DFT results

vanadium pentoxide in P21
functional: r2SCAN
ΔHf: -2.42 eV/atom
experiment: V2O5 (Pmmn): formation enthalpy = -373 kcal/mol (298 K)

Eu2Pd3AuGa4 in P-4m2
functional: r2SCAN
ΔHf: -0.73 eV/atom

K5Ag3O4 in Fmm2
functional: r2SCAN
ΔHf: -0.96 eV/atom

RhP2O7 in P21
functional: r2SCAN
ΔHf: -1.82 eV/atom

Cs2Co2O5 in Cmc21
functional: r2SCAN+U
ΔHf: -1.23 eV/atom

Sr2OsIr3 in P63/mmc
functional: r2SCAN
ΔHf: -0.15 eV/atom

Ra2LaTaO6 in Fm-3m
functional: HSE06
ΔHf: -3.12 eV/atom

K4Sb2S7 in Fmm2
functional: r2SCAN+rVV10
ΔHf: -0.84 eV/atom

Ba(OCN)2 in P21/m
functional: PBE
ΔHf: -1.16 eV/atom

Tc3Ru in P63/mmc
functional: r2SCAN
ΔHf: -0.05 eV/atom

SrAlGeH in P3m1
functional: r2SCAN
ΔHf: -0.61 eV/atom

Ni4ZnP3 in Pm
functional: r2SCAN
ΔHf: -0.41 eV/atom

RbHgCl3 in R-3c
functional: r2SCAN
ΔHf: -1.32 eV/atom

NaWSbO6 in P21
functional: r2SCAN
ΔHf: -1.98 eV/atom

BaSnS2 in P21/c
functional: r2SCAN+rVV10
ΔHf: -1.49 eV/atom

FeOsCl8 in Cmcm
functional: r2SCAN+U+rVV10
ΔHf: -0.72 eV/atom

Ba2PbSnO6 in Fm-3m
functional: r2SCAN
ΔHf: -2.18 eV/atom

CsNaPd3Pb4 in P6/mmm
functional: r2SCAN
ΔHf: -0.29 eV/atom

iron mononitride in P42/mmc
functional: r2SCAN
ΔHf: 0.11 eV/atom

Cs2Au3In in Pmma
functional: PBE
ΔHf: -0.32 eV/atom

Li2NiAlO4 in C2/c
functional: r2SCAN+U
ΔHf: -2.27 eV/atom

Y3ScO6 in R-3, non-spin-polarized
functional: PBE
ΔHf: -3.57 eV/atom

Ca2Mn2NiSi3 in P4/nmm
functional: r2SCAN
ΔHf: -0.54 eV/atom

CsMn2Be2As3 in Pmma
functional: r2SCAN+rVV10
ΔHf: -0.44 eV/atom

Ba2TiO4 in Cmcm
functional: r2SCAN
ΔHf: -3.27 eV/atom
experiment: Ba2TiO4 (P21/c): formation enthalpy = -2243 kJ/mol

ordered TiNBr0.5Cl0.5 in Pmm2
functional: r2SCAN+D3
ΔHf: -1.73 eV/atom

lithium nitride in Fm-3m
functional: r2SCAN
ΔHf: -0.30 eV/atom
experiment: Li3N (P6/mmm): formation enthalpy = -164.6 kJ/mol (298 K)

TlAgTe in F-43m
functional: PBEsol
ΔHf: -0.10 eV/atom
experiment: TlAgTe (Pnma): formation enthalpy = -63.59 kJ/mol, or -0.2197 eV/atom (298 K, EMF)

CdB2O3F2 in P31m
functional: r2SCAN+D4
ΔHf: -2.51 eV/atom

KReN2 in R-3m
functional: r2SCAN+rVV10
ΔHf: -0.37 eV/atom

RbMgCuC4 in I-4m2
functional: r2SCAN
ΔHf: 0.60 eV/atom

KPd2O3 in R-3m
functional: PBE
ΔHf: -0.80 eV/atom